Compound  Space group  System  lab value  Method  Remark  Result
Nb3Mo3Al2  R32, rhombohedral  -  -  r²SCAN  -  energy of formation -0.3 eV per atom
Ga2GeTe  I-42d, tetragonal  carriers: electrons  -  HSE06 with spin-orbit coupling where it matters  -  mean electron mass 0.06 electron masses
GaSiSe  R-3m, rhombohedral  -  -  r2SCAN+rVV10  -  volume 23 Å³ per atom
Y2InSe  P63/mmc, hexagonal  -  -  r2SCAN+rVV10  -  volume 27 Å³ per atom
CdGa6Te10  C2, monoclinic  -  -  r2SCAN+rVV10  -  flatness of the equilibrium shape 1.145; share of the equilibrium shape on its main form of face 18 %; mean surface energy of the equilibrium shape 0.48 J/m²
Nd2Si2O7  Fd-3m, cubic  -  Nd2Si2O7 (P212121): volume = 13.84 Å³/atom (diffraction)  r²SCAN  -  volume 11 Å³ per atom
rock salt HfN  -  -  linear thermal expansion coefficient = 6.9 10⁻⁶/K (293 to 1373 K, porosity 3.1%)  r2SCAN, quasi-harmonic to first order  -  mean linear thermal expansion at 300 K by r2SCAN 6.9 10⁻⁶/K; mean linear thermal expansion from 300 to 1000 K by r2SCAN 8.0 10⁻⁶/K; mean Grüneisen parameter at 300 K by r2SCAN 1.97; thermal pressure coefficient at 300 K by r2SCAN 5.70 MPa/K
Sr5Cr3O12F(010) surface  P63, hexagonal  -  -  r2SCAN+U  -  adsorption energy of H2O on a metal or metalloid ion -0.79 eV; adsorption energy of NH3 on a metal or metalloid ion -0.69 eV; adsorption energy of H2O on a metal or metalloid ion less that of NH3 -0.10 eV
Cd2Sn2As3P  C2, monoclinic  -  -  HSEsol  -  net moment 0.0 μB per atom
HfBi(010) surface  Cmcm, orthorhombic  -  -  r²SCAN  -  work function 4.3 eV
hexagonal close-packed Ru(0001) surface  -  -  -  r²SCAN  -  surface energy 2.8 J/m²
rutile PbO2  -  -  density = 9.4 g/cm³ (plattnerite (tetragonal))  r2SCAN+U+rVV10  -  density 9.49 g/cm³; states at Fermi level 0.042 per eV per atom
Sr6Nb2O11(001) surface  P1, triclinic  -  -  r²SCAN  may be polar  surface energy 1.2 J/m²
Zr6ON5  C2/m, monoclinic  -  -  r²SCAN  -  volume 12 Å³ per atom
quaternary Heusler MnCoNiSn  F-43m  -  -  the study of a magnetic slab (r2SCAN)  -  rise of the most magnetic element's moment at the face 0.17 μB
BaCd2O3  Pmmn, orthorhombic  -  -  HSE  -  theoretical least direct gap 2.55 eV; density 7.08 g/cm³; energy above competing phases 14 meV/atom